Formula  Space group  System  Functional  Remark  Result  measured
CuInF4  C2/m  -0.8% biaxial strain in the (001) plane  PET-OMat-S+D3(BJ) (machine-learned potential)  -  lowest optical phonon at the zone centre (negative if imaginary) -28.88 cm⁻¹  -
CaTaCo5Ni5  Cmm2  -  LDA  -  calculated band gap 0.00 eV  -
gamma-Sn<sub>3</sub>N<sub>4</sub>  -  -  PBE+D3  -  volume 13.9 Å³ per atom  -
InAlZnO<sub>4</sub>  R3m  -  SevenNet-l3i5 (machine-learned potential)  without LO-TO splitting  highest zone-center phonon frequency 645 cm⁻¹  -
SnGeO4  P21/c  +0.75% biaxial strain in the (100) plane  PET-OMat-S (machine-learned potential)  -  volume 11.2 Å³ per atom  -
InGaSeTe  P-6m2  -  PBE+D3(BJ)  -  lowest optical phonon at the zone centre (negative if imaginary) 18.08 cm⁻¹  -
PbCaTiSnO<sub>6</sub>  F-43m  -  PBE  -  mean electron effective mass 0.85 electron masses  -
Hf<sub>3</sub>S<sub>5</sub>Te  -  2D sheet  PBEsol  doubtful  electron affinity 4.96 eV  -
SnSb2Te4  -  sheet  r2SCAN  -  ionization potential 4.97 eV  -
TiPdSi  F222  using the TiGeSi cell parameters  revPBE  -  density of states within about 0.2 eV of the Fermi level 0.778 states/eV per atom  -
monoclinic InSe  C2/m  -  PBE+D3(BJ)  -  lowest optical phonon at the zone centre (negative if imaginary) 50.49 cm⁻¹  -
fcc Ru  -  4 GPa  PBEsol  -  bulk modulus 362 GPa  Ru (hcp, P63/mmc) at ambient pressure: bulk modulus 320.8 GPa
1T-TaSe2  P-3m1  -3% biaxial strain in the (0001) plane  PBE+D3(BJ)  -  lowest optical phonon at the zone centre (negative if imaginary) 157.2 cm⁻¹  -
Li<sub>16</sub>Sb<sub>2</sub>N<sub>8</sub>O  R-3  -  SevenNet-l3i5 (machine-learned potential)  -  volume 10.0 Å³ per atom  -
In<sub>3</sub>GaSe<sub>4</sub>  P3m1  uniaxial [11-20] strain of +1%  PBE+D3(BJ)  -  mean transverse strain -0.249 %  -
ZrN  P6<sub>3</sub>/mmc  -  LDA  -  volume 11.7 Å³ per atom  ZrN (Fm-3m): volume 11.99 Å³/atom (diffraction)
Pb<sub>4</sub>TeSe<sub>3</sub>  Pm-3m  -  optB86b-vdW  -  lowest optical phonon at the zone centre (negative if imaginary) 14.09 cm⁻¹  -
Na6ZnSn2  C2/m  -  optB88-vdW  -  volume 28.2 Å³ per atom  volume 28.26 Å³/atom (293 K, diffraction)
zinc-blende AlP  F-43m  (110)-plane biaxial strain: +2.4%, cell clamped out of plane  PET-MAD-S 1.6 (machine-learned potential)  -  energy relative to the unstrained cell 13.69 meV/atom; mean in-plane stress, positive in tension 4.269 GPa  -
InGa  Aem2  -  r2SCAN  -  lattice constant a 9.714 Å; lattice constant b 4.925 Å; lattice constant c 8.043 Å; density 6.371 g/cm³; mean distance to the nearest neighbour 2.685 Å  -
W3Ru2Si10  C2/m  -  PET-OMat-S (machine-learned potential)  -  shear modulus (Hill average) 122.1 GPa; Young's modulus (Hill average) 302.8 GPa; Poisson's ratio (Hill average) 0.240; longitudinal speed of sound in a polycrystal 6.498 km/s; transverse speed of sound in a polycrystal 3.801 km/s; elastic Debye temperature 526.3 K  -
beta-Li<sub>3</sub>PO<sub>4</sub>  -  uniaxial [001] strain of +2.4%  MACE-MPA-0 (machine-learned potential)  -  energy relative to the unstrained cell 2.111 meV/atom; uniaxial stress, positive in tension 2.751 GPa  -
GdAgGe  P-62m  -0.8% biaxial strain in the (0001) plane  PBEsol  -  volume 20.1 Å³ per atom  unstrained GdAgGe (P-62m): volume 20.92 Å³/atom (diffraction)
Zn<sub>2</sub>SnSiO<sub>6</sub>  R3  -  PBE  -  lowest optical phonon at the zone centre (negative if imaginary) 90.05 cm⁻¹  -
WSiC<sub>2</sub>  P3m1  biaxially strained by -0.75% in the (0001) plane  MACE-MPA-0 (machine-learned potential)  -  energy relative to the unstrained cell 1.630 meV/atom; mean in-plane stress, positive in tension -3.120 GPa  -
BaFeO<sub>3</sub>  P6<sub>3</sub>/mmc  [1-100]–[11-20] shear strain: +4.5%  PBEsol  -  density of states within about 0.2 eV of the Fermi level 0.303 states/eV per atom; spin polarisation near the Fermi level -99.97 %; largest spin moment on one atom 1.673 μB; energy relative to the unstrained cell 4.254 meV/atom; shear stress 2.305 GPa  -
Ti2Sn3S5Se5  P3m1  +1.5% biaxial strain in the (0001) plane  PET-OMAD-S+D3(BJ) (machine-learned potential)  -  energy relative to the unstrained cell 3.954 meV/atom; mean in-plane stress, positive in tension 1.993 GPa  -
RhCo<sub>3</sub>Si<sub>4</sub>  R3  biaxially strained by +2.4% in the (0001) plane  MACE-MPA-0 (machine-learned potential)  -  energy relative to the unstrained cell 15.61 meV/atom; mean in-plane stress, positive in tension 8.755 GPa  -
W<sub>6</sub>C<sub>5</sub>  C2/m  uniaxial [100] strain of +1.5%  LDA  -  volume 10.8 Å³ per atom  -
anti-Ruddlesden-Popper Sr<sub>4</sub>Sb<sub>2</sub>O  I4/mmm  -  PBEsol+D3  doubtful: it includes the strain energy of another functional's geometry  formation energy -1.65 eV per atom  -
BaCl2  Pnma  on the lattice of BaBr2  PBEsol  without LO-TO splitting  highest zone-center phonon frequency 177 cm⁻¹  -
Y3Sc2InN6  Pm  -  PBE  doubtful: it includes the strain energy of another functional's geometry  formation energy -1.61 eV per atom  -